When Ru4GeSi3 [R3, rhombohedral] (+1.2% (11-20) biaxial strain) is calculated with PBEsol (remark: doubtful: the gap is so narrow that the bands may be crossed or inverted), the calculated band gap is 0.13 eV.
When MgAl2SiO6 [P-3m1, trigonal] (-1.5% (0001) biaxial strain) is calculated with PBE+D3(BJ), the hole mass (harmonic mean over directions) is 1.239 m_e, the energy relative to the unstrained cell is 6.342 meV/atom and the mean in-plane stress, positive in tension is -6.806 GPa.
We ran PBE on Ti3Co3GeSi2 [P-6] and found that its density of states within about 0.2 eV of the Fermi level is 0.762 states/eV per atom.
We ran HSE06@PBE on Al2SiO5 [Pnma, orthorhombic] (using the Ga2SiO5 cell parameters) and found that its calculated band gap is 6.06 eV. In experiments on unstrained Al2SiO5 (Pnma), the band gap is 9.1 eV (single crystal, XPS valence edge plus core-level electron energy loss onset).
When Co2PtCu [Cm, monoclinic] is calculated with MACE-MPA-0 (machine-learned potential), the shear modulus (Hill average) is 81.68 GPa, the Young's modulus (Hill average) is 214.5 GPa, the Poisson's ratio (Hill average) is 0.313, the longitudinal speed of sound in a polycrystal is 4.922 km/s, the transverse speed of sound in a polycrystal is 2.566 km/s and the elastic Debye temperature is 367.4 K.
When AgRu [P-6m2] is calculated with PBEsol, the lattice constant a is 2.699 Å, the lattice constant c is 4.728 Å, the density is 11.63 g/cm³ and the mean distance to the nearest neighbour is 2.699 Å.
We ran r2SCAN on NaAlSi [P4/nmm, tetragonal] (+1.5% uniaxial deformation along [001]) and found that its lowest optical phonon at the zone centre (negative if imaginary) is 109.9 cm⁻¹.
We ran rev-vdW-DF2 on BiFeO3 [P4mm, tetragonal] (at p = 1 GPa) and found that its largest spin moment on one atom is 3.643 μB. Experiment gives BiFeO3 (perovskite, R3c) at ambient pressure an ordered moment of 3.7 μB (for Fe, neutron diffraction).
We ran HSE06@PBE on Sr2ZnN2 [I4/mmm, tetragonal] (-1% (001) biaxial strain) and found that its calculated smallest direct gap is 1.742 eV.
We ran r2SCAN on TlBiS2 [R-3m] (at 2 GPa) and found that its volume is 26.2 Å³/atom. Experimentally, TlBiS2 (R-3m) at ambient pressure has a volume of 26.59 Å³/atom (295 K, diffraction).
When ZnS [P3m1, trigonal] (-3.6% uniaxial deformation along [0001]) is calculated with Stillinger-Weber (force field), the energy relative to the unstrained cell is 6.104 meV/atom and the uniaxial stress, positive in tension is -2.936 GPa.
When rock-salt SnSe [Fm-3m, cubic] is calculated with PBEsol, the bulk modulus is 56 GPa. In the lab, SnSe (alpha-SnSe, GeS type, orthorhombic Pnma) shows a bulk modulus of 31.1 GPa (synchrotron powder XRD in DAC).
When Sb4S3Se3 [P2/m, monoclinic] is calculated with LDA, the volume is 25.0 Å³/atom.
We ran r2SCAN on CuGaS2 [P4/mmm, tetragonal] (+3% uniaxial deformation along [001]) and found that its lowest optical phonon at the zone centre (negative if imaginary) is 14.26 cm⁻¹.
When zinc-blende CuCl [F-43m] (started as R3m) is calculated with PBEsol, the energy of formation is -0.41 eV/atom. In experiments on CuCl (F-43m), the formation enthalpy is -134.7 kJ/mol, or -0.698 eV/atom (zincblende, 298 K).
When InAlP2 [P3m1] (+2% biaxial strain in the (11-20) plane) is calculated with GLLB-SC, the calculated band gap is 2.23 eV. Measurements on Al0.5In0.5P (alloy, F-43m) find a smallest direct gap of 2.61 eV (film, 6e+17 carriers per cm³, p-type cladding layer in laser structure, photoreflectance).